Calculated properties

r2SCAN predicts that Ni3Pd2Fe2 (C2/m) (+0.8% biaxial strain in the (001) plane) has a DOS near E_F (about ±0.2 eV) of 0.808 states/eV per atom, a spin polarization around the Fermi energy of -68.65 % and a maximum local spin moment of 3.138 μB. rev-vdW-DF2 gives B2 YIn a DOS near E_F (about ±0.2 eV) of 0.525 states/eV per atom, an average Fermi velocity of 4.172 10⁵ m/s, a Hill shear modulus of 21.75 GPa, a VRH-averaged elastic modulus E of 58.28 GPa, an elastic constant C11 of 69.25 GPa and an elastic constant C12 of 56.45 GPa. LDA gives Sn6InCu (R-3) a DOS near E_F (about ±0.2 eV) of 0.463 states/eV per atom. HSE06 predicts that Al4N2PAs (R3m) (+3.6% biaxial strain in the (11-20) plane) has a DOS near E_F (about ±0.2 eV) of 0.049 states/eV per atom. LDA gives SnCd3Se4 (I4/mmm) (on the lattice of SnGe3Se4) a DOS near E_F (about ±0.2 eV) of 0.170 states/eV per atom. WC predicts that SnAgZr (P-62m) (on the lattice of ZrAgAl) has a DOS near E_F (about ±0.2 eV) of 0.758 states/eV per atom. LDA gives Al5Ti4Cu (P4/mmm) a DOS near E_F (about ±0.2 eV) of 0.729 states/eV per atom. r2SCAN gives U3Si (I4/mcm) (+1.2% biaxial strain in the (100) plane) a DOS near E_F (about ±0.2 eV) of 1.893 states/eV per atom, a strain energy of 5.173 meV atom⁻¹ and a ⟨σ_∥⟩ (tension positive) of 3.539 GPa. r2SCAN predicts that Nb2Mo2CN3 (P3m1) (at 1.5 GPa) has a DOS near E_F (about ±0.2 eV) of 0.366 states/eV per atom. PBEsol predicts that Pd5IrSi3 (I-4m2) has a DOS near E_F (about ±0.2 eV) of 0.321 states/eV per atom, a Hill shear modulus of 62.74 GPa, a VRH-averaged elastic modulus E of 170.1 GPa, an elastic constant C11 of 285.2 GPa, an elastic constant C12 of 170.2 GPa and an elastic constant C13 of 135.3 GPa. HSEsol predicts that AgRh5 (Cmmm) has a DOS near E_F (about ±0.2 eV) of 1.031 states/eV per atom. PBEsol predicts that BaRu2Ga5 (Immm) (+1% biaxial strain in the (001) plane, other dimensions held) has a DOS near E_F (about ±0.2 eV) of 0.644 states/eV per atom, a strain energy of 1.642 meV atom⁻¹ and a ⟨σ_∥⟩ (tension positive) of 1.457 GPa. MGGAC gives In4YLa3 (P4/mmm) a DOS near E_F (about ±0.2 eV) of 0.335 states/eV per atom. PBEsol predicts that GaMnVC (P-6m2) has a DOS near E_F (about ±0.2 eV) of 0.776 states/eV per atom, a spin polarization around the Fermi energy of 11.79 % and a maximum local spin moment of 1.161 μB. optPBE-vdW gives Zn3Co2Fe3 (R3m) (at 3 GPa) a DOS near E_F (about ±0.2 eV) of 0.842 states/eV per atom, a spin polarization around the Fermi energy of -58.57 % and a maximum local spin moment of 2.419 μB. r2SCAN gives GaMn6Ge (P4/mmm) (-2% biaxial strain in the (100) plane) a DOS near E_F (about ±0.2 eV) of 0.594 states/eV per atom, a spin polarization around the Fermi energy of -22.04 %, a maximum local spin moment of 3.759 μB, a strain energy of 5.455 meV atom⁻¹ and a ⟨σ_∥⟩ (tension positive) of -3.474 GPa. HSE06 gives IrPt5Cu4 (P4/mmm) a DOS near E_F (about ±0.2 eV) of 0.569 states/eV per atom. rVV10 gives 2Ha-TaSe2 a DOS near E_F (about ±0.2 eV) of 0.866 states/eV per atom. PBEsol predicts that TiCu2Sr2Se5 (C2/m) has a DOS near E_F (about ±0.2 eV) of 0.216 states/eV per atom. Experimentally, CoMnGe (hexagonal Ni2In-type, P63/mmc) has an ordered moment of 2.4 μB (for Mn, NMR). AM05 predicts that CoMnGe (I4mm) has a DOS near E_F (about ±0.2 eV) of 0.772 states/eV per atom, an average Fermi velocity of 2.698 10⁵ m/s, a spin polarization around the Fermi energy of -8.27 % and a maximum local spin moment of 2.018 μB. rev-vdW-DF2 gives PS2 (P-3m1) (on the lattice of AsS2) a DOS near E_F (about ±0.2 eV) of 0.488 states/eV per atom, an average Fermi velocity of 5.054 10⁵ m/s, a Hill shear modulus of 15.74 GPa, a VRH-averaged elastic modulus E of 38.24 GPa, an elastic constant C11 of 87.82 GPa and an elastic constant C12 of 36.42 GPa. optPBE-vdW gives Pt4CoFe3 (C2/m) a DOS near E_F (about ±0.2 eV) of 0.694 states/eV per atom, a spin polarization around the Fermi energy of -41.67 % and a maximum local spin moment of 2.879 μB. r2SCAN predicts that Au4InSb3 (Cmmm) (+0.75% biaxial strain in the (010) plane) has a DOS near E_F (about ±0.2 eV) of 0.443 states/eV per atom, a strain energy of 1.511 meV atom⁻¹ and a ⟨σ_∥⟩ (tension positive) of 1.353 GPa. WC predicts that Al6Mn2YLa (Fm-3m) has a DOS near E_F (about ±0.2 eV) of 0.380 states/eV per atom.